Computed values

With LAK, we obtain for Ba3AlO [Pm-3m] (on the lattice of Ca3AlO) a DOS within ~0.2 eV of E_F of 0.706 states/eV per atom.
With r²SCAN+rVV10, we obtain for PtNiGeSi [Pmc21] a DOS within ~0.2 eV of E_F of 0.243 states/eV per atom.
Calculations on RuNi2Al3 [P-3m1] with HSE03 yield an atomic volume of 12.3 Å³ per atom.
Calculations on Sr2CN2F2 [P-3m1] (+1% uniaxial strain along [1-100]) with DFT-r2SCAN (remark: without LO-TO splitting) yield a highest-frequency Γ mode without LO–TO splitting of 2118 cm-1.
With PET-OMAD-S (machine-learned potential), we obtain for SrCaNBr [P2/m] a polycrystalline transverse sound velocity of 2.818 km/s and a Θ_D (elastic) of 332.0 K.
Experimentally, CdTe (P63mc) has a band gap of 1.47 eV (film, UV-Vis absorption). Calculations on wurtzite CdTe [P63mc] with PBEsol0 yield a theoretical E_g of 1.90 eV.
With SG4, we obtain for CsYBiH [P3m1] an enthalpy of formation of -0.35 eV per atom.
Calculations on CaZnAgSi2 [I-4m2] with WC yield a DOS within ~0.2 eV of E_F of 0.205 states/eV per atom.
With DFT-r2SCAN, we obtain for MgCu2SnSeTe3 [Cm] an average of the 4 shortest interatomic distances from the Sn site of 2.748 Å.
With SG4, we obtain for Sb4AlNAs4 [I-4] (at the lattice parameters of Sb4GaNAs4) a DOS within ~0.2 eV of E_F of 0.266 states/eV per atom.
With DFT-r2SCAN, we obtain for TiPtAg [P4/nmm] an enthalpy of formation of -0.57 eV per atom.
Calculations on CdCoNiPb [F-43m] with DFT-HSE06 yield a bulk modulus B of 90 GPa.
Calculations on KCdClBr2 [P21/m] with DFT-PBEsol yield a static ε_r of 8.6.
With DFT-r2SCAN, we obtain for Ag2PbSiTe4 [I-42m] (at the lattice parameters of Ag2CdSiTe4) a mean NN distance of 2.624 Å and an average of the 4 shortest interatomic distances from the Pb site of 3.056 Å.
Calculations on NbPd3Zn2 [P4/mmm] with GAM yield a DOS within ~0.2 eV of E_F of 0.452 states/eV per atom.
Calculations on TaNb2V2 [Cm] with PET-MAD-S 1.6 (machine-learned potential) yield a polycrystalline transverse sound velocity of 1.752 km/s and a Θ_D (elastic) of 232.3 K.